DFT results

HSE06 hybrid DFT predicts that an iridium-on-ruthenium substitution in SrRu2P2 [I4/mmm] (substituted fraction x = 1/10) has an electronic DOS in a window of about ±0.4 eV centered on the Fermi energy of 0.229 states/eV per atom.
BEEF-vdW gives an antimony-on-selenium substitution (site 2 of 2) in ordered Mg0.5Cd0.5Se0.75Te0.25 [C2] (substituted fraction x = 1/12) (remark: doubtful: it includes the strain energy of another functional's geometry) a substitution energy E_sub of 2.66 eV.
DFT-LDA predicts that ordered In0.5Ga0.5F3 [R-3] has a calculated maximum bandgap in the neighbourhood of the Fermi energy of 4.380 eV and a calculated energy separation between the highest filled and lowest empty states of 4.380 eV.
r²SCAN+SOC predicts that the (11-20) surface of Y3Sc2 [R-3m] (5.1 Å film) (remark: doubtful: it includes the strain energy of another functional's geometry) has a surface formation energy of 1.17 J m⁻².
HSE06 hybrid DFT gives V4CoOs3 [Im-3m] a calculated band gap E_g of 0.00 eV.
r²SCAN+D3(BJ) predicts that Te substituting for As (site 2 of 6) in In6GaAs6Sb [Cm] (1 in 18) (remark: doubtful) has a substitution energy E_sub of 0.26 eV.
DFT-LDA predicts that a tantalum-on-zinc substitution in stannite-type Cu2ZnGeTe4 (substituted fraction x = 1/4) has a calculated energy separation between the highest filled and lowest empty states of 0.000 eV.
HSE06 hybrid DFT predicts that a neutral bismuth-site vacancy (next to 3 P and 3 S) in Bi3PS3 [P21/m] (28 atoms per supercell) has a calculated maximum bandgap in the neighbourhood of the Fermi energy of 0.722 eV and a calculated energy separation between the highest filled and lowest empty states of 0.000 eV.
optB88-vdW predicts that a bismuth-on-selenium substitution (site 1 of 3) in TaW3Se6Te2 [Pmm2] (8.33% Bi substitution) has an electronic DOS in a window of about ±0.4 eV centered on the Fermi energy of 0.450 states/eV per atom.
HSE12s gives a titanium-on-zirconium substitution in Zr2Al3 [Fdd2] (substituted fraction x = 1/12) an electronic DOS in a window of about ±0.4 eV centered on the Fermi energy of 0.440 states/eV per atom.
rSCAN gives Br substituting for Se in KLi2SbSe4 [I-42m] (1 in 16) a M_tot per cell of 0.999 μB and a largest atomic spin magnetic moment of 0.179 μB.
When TiCo2Al (Fm-3m) is measured, the ordered moment is 0.35 μB (for Co). DFT-LDA gives Heusler TiCo2Al [Fm-3m] an electronic DOS in a window of about ±0.4 eV centered on the Fermi energy of 0.740 states/eV per atom, a spin polarization P close to the Fermi level of 15.23 % and a largest atomic spin magnetic moment of 0.353 μB.
r2SCAN meta-GGA gives the (100) face of Mg5Sb [Cmmm] (4.4 Å slab) a surface formation energy of 0.68 J m⁻².
r²SCANh gives a neutral O vacancy (site 3 of 4) in NaNpCO5 [Pmn21] (32-atom cell) (remark: doubtful) a calculated maximum bandgap in the neighbourhood of the Fermi energy of 1.552 eV and a calculated energy separation between the highest filled and lowest empty states of 0.845 eV.
HISS gives neutral phosphorus on the nickel site in NiSiP2 [P-4m2] (32 atoms per supercell) an electronic DOS in a window of about ±0.4 eV centered on the Fermi energy of 0.170 states/eV per atom.
As measured, CdS (wurtzite, P63mc) has a bulk modulus of 62.7 GPa. MACE-MPA-0 (machine-learned potential) gives CdS [P42/mnm] a compression modulus of 50 GPa.